Computed values

Q: What does DFT (PBE) give for Cu3Pt2 [R-3m] (+1% (11-20) biaxial strain)?
A: The average volume per atom is 13.8 Å³ per atom.

Q: What does GLLB-SC give for CdMgHF3 [Cmcm] (remark: doubtful)?
A: The hole conductivity effective mass (directional harmonic mean) is 2.128 mₑ.

Task: estimate the rigid-ion Morse (force field) result for TiSiO4 [P-421m].
Answer: lowest Γ-point phonon frequency excluding acoustic modes (imaginary reported as negative) 159.1 cm-1

In the lab, Fe (Im-3m) shows a shear modulus of 80.26 GPa (298 K), a Young's modulus of 197 GPa (bcc), a C11 of 237 GPa (α, single crystal), a C12 of 140 GPa (α, 298 K), a C44 of 118 GPa (cubic, single crystal, 298 K, adiabatic) and a Poisson's ratio of 0.29 (α, 298 K).
Task: estimate the CHGNet 0.3.0 (machine-learned potential) result for bcc elemental iron [Im-3m].
Answer: G_VRH 25.62 GPa, VRH Young's modulus 71.29 GPa, C11 111.3 GPa, C12 108.3 GPa, C44 78.41 GPa and Poisson's ratio (Hill) 0.391

Q: What does HSEsol give for CaSr2O3 [P-3m1] (+1.2% (0001) biaxial strain)?
A: The computed VBM–CBM gap is 4.75 eV.

Q: What does DFT (PBE) give for Cs2AgCrCl6 [P-3m1] (+2% uniaxial strain along [11-20], other dimensions held)?
A: The largest local magnetic moment (spin contribution) is 2.867 μ_B, the elastic strain energy is 0.482 meV per atom and the σ_uniaxial (tensile > 0) is 0.353 GPa.

As measured, CuNaSe (P4/nmm) has a volume of 19.11 Å³/atom (diffraction).
Q: What does PET-OMat-S (machine-learned potential) give for CuNaSe [P4/nmm]?
A: The average volume per atom is 19.2 Å³ per atom.

Task: estimate the AM05 result for CuNiRu [Fmm2] (at a pressure of 15 GPa).
Answer: density of electronic states g(E) within roughly 0.2 eV on either side of the Fermi level 1.305 states/eV per atom and average electron speed at the Fermi level 2.793 10⁵ m/s

Q: What does DFT (r2SCAN) give for Al3Ga2P4As [R3m]?
A: The lowest Γ-point phonon frequency excluding acoustic modes (imaginary reported as negative) is 59.34 cm-1, the mean electronic dielectric constant ε∞ is 8.349, the mean long-wavelength refractive index is 2.889 and the ne − no is -0.004.

In the lab, unstrained Si2N2O (Cmc21) shows a volume of 11.81 Å³/atom (diffraction).
Task: estimate the DFT (PBE) result for Si2N2O [Cmc21] (-2.4% biaxial strain in the (010) plane).
Answer: average volume per atom 11.8 Å³ per atom

Task: estimate the PW91 result for Sc2InN3 [P-3m1].
Answer: C33 357.8 GPa, C44 89.50 GPa, Poisson's ratio (Hill) 0.243, speed of sound (longitudinal, polycrystalline) 7.667 km s⁻¹, S-wave velocity of the polycrystalline material 4.468 km s⁻¹ and θD from the mean sound velocity 643.0 K

Q: What does DFT (LDA) give for PbBi2Ca [P4/mmm] ([100] axis strained uniaxially by +0.5%)?
A: The average volume per atom is 28.5 Å³ per atom.

Task: estimate the DFT (r2SCAN) result for Sc2PBr3 [P4/mmm] (remark: doubtful: it includes the strain energy of another functional's geometry).
Answer: enthalpy of formation -1.59 eV atom⁻¹

Task: estimate the DFT (PBEsol) result for Ga4As3Bi [Pmm2] (+0.75% (001) biaxial strain).
Answer: average volume per atom 24.9 Å³ per atom

Q: What does DFT (PBEsol) give for an isolated sheet of SnPbCl4 (+2% uniaxial strain along the shortest lattice vector)?
A: The elastic strain energy is 0.605 meV per atom and the uniaxial stress as force per unit width (positive for tension) is 0.316 N/m.

Task: estimate the DFT (LDA) result for MoReTe4 [P-6m2].
Answer: density of electronic states g(E) within roughly 0.2 eV on either side of the Fermi level 0.659 states/eV per atom and largest local magnetic moment (spin contribution) 0.000 μ_B